First-principles data

ZrV₂SSe₅ (P3m1) by r2SCAN+rVV10 -> density of states within about 0.2 eV of the Fermi level 0.394 states/eV per atom, spin polarisation near the Fermi level 69.46 %, largest spin moment on one atom 1.364 μB
MoPt₉ (P6̄m2), in the unit cell of MoRu₉ by DFT (PBEsol) -> density of states within about 0.2 eV of the Fermi level 1.363 states/eV per atom
Ni₃Zn₃GaSb (Amm2) by PET-OMat-S (machine-learned potential) -> formation energy -0.06 eV/atom
Mg₄CdNiO₆ (P2/m) by PET-OMat-S (machine-learned potential) -> lowest optical phonon at the zone centre (negative if imaginary) 125.8 cm⁻¹
Pt₃NiSi₄ (Pm), (001) biaxial strain, ε = -1% by DFT (PBE) -> volume 14.5 Å³/atom
ZrV3N4 (Cmmm) by DFT (PBE) (remark: not the ground state; doubtful) -> formation energy -1.09 eV/atom
Na6NI3 (Fm-3m) by HSE06 hybrid DFT -> calculated band gap 1.42 eV
Nb₃TiO₈ (Cmmm), -4.5% uniaxial strain parallel to [010] by MACE-MPA-0 (machine-learned potential) -> volume 11.6 Å³/atom
ScInGa₂O₆ (Cm), (001) biaxial strain, ε = +2% by DFT (PBE) -> lattice constant a 13.16 Å, lattice constant b 3.302 Å, lattice constant c 6.067 Å, density 5.140 g/cm³, mean distance to the nearest neighbour 1.961 Å, shortest distance from O to its first shell of neighbours 1.907 Å
YInN₂ (P4/mmm) by BLYP (remark: doubtful) -> density of states within about 0.2 eV of the Fermi level 0.036 states/eV per atom
Sc3GaO6 (R3), at 20 GPa by DFT (PBEsol) -> change in volume -10.09 %
BaInAlO₄ (R3m) by DFT (PBE) (remark: doubtful: it includes the strain energy of another functional's geometry) -> formation energy -2.06 eV/atom
MgZnSi2O6 (R3) by DFT (PBEsol) -> lattice constant a 4.750 Å, lattice constant c 13.70 Å, density 4.501 g/cm³, mean distance to the nearest neighbour 1.817 Å, shortest distance from Mg to its first shell of neighbours 2.004 Å, longest distance from Mg to its first shell of neighbours 2.176 Å
Mg₅In (P6̄2m) by PET-MAD-S 1.6 (machine-learned potential) -> volume 22.5 Å³/atom
GaAs by PBEsol+D3(BJ) -> calculated band gap 0.61 eV [observed: band gap 1.42 eV (zincblende, 300 K, spectroscopic ellipsometry)]
KCaCO₃F (P6̄m2), (0001) biaxial strain, ε = -1.2% by PET-OMat-S (machine-learned potential) -> energy relative to the unstrained cell 1.561 meV/atom, mean in-plane stress, positive in tension -1.448 GPa
YSc₂InN₄ (I4̄m2), (001) biaxial strain, ε = +0.75% by r2SCAN meta-GGA -> calculated band gap 1.19 eV
Zr₃Ag (Pm3̄m), (001) biaxial strain, ε = -1.5% by r2SCAN meta-GGA -> density of states within about 0.2 eV of the Fermi level 1.317 states/eV per atom, mean Fermi velocity 2.712 10⁵ m/s, energy relative to the unstrained cell 3.661 meV/atom, mean in-plane stress, positive in tension -1.756 GPa
olivine LiMnPO₄, (001) biaxial strain, ε = -2.4% by PET-OMat-S (machine-learned potential) -> energy relative to the unstrained cell 7.280 meV/atom, mean in-plane stress, positive in tension -4.476 GPa
NaLiTa₂O₆ (Fm3̄m), pressure: 2.5 GPa by PET-OMat-S (machine-learned potential) -> lowest optical phonon at the zone centre (negative if imaginary) -201.2 cm⁻¹
VFeN2 (P-4m2), -1% uniaxial strain along [100] by r2SCAN meta-GGA -> density of states within about 0.2 eV of the Fermi level 0.704 states/eV per atom, mean Fermi velocity 2.436 10⁵ m/s, spin polarisation near the Fermi level -30.91 %, largest spin moment on one atom 2.448 μB
CoPt2Si6 (I4/mmm) by DFT (PBE) (remark: without LO-TO splitting) -> highest zone-center phonon 402 cm-1
CsSnI₂Br (P4/mmm), (001) biaxial strain, ε = +1.6% by revPBE -> mean in-plane stress, positive in tension 0.550 GPa
MnZnS₂ (Cm) by DFT (PBEsol) -> calculated band gap 1.00 eV